{"compound": "Co3Fe5", "space_group": "Pmm2, No. 25", "method": "r2SCAN", "density of electronic states g(E) within roughly 0.2 eV on either side of the Fermi level [states/eV per atom]": 0.673, "spin polarization near the Fermi level [%]": -61.95, "maximum atom-resolved spin moment [μB]": 2.911}
{"compound": "gamma-MnS", "system": "pressurized to 4.5 GPa", "experiment": "MnS (F-43m) at ambient pressure: volume 21.95 Å³/atom (diffraction)", "method": "PBEsol", "remark": "not the ground state", "cell volume per atom [Å³/atom]": 19}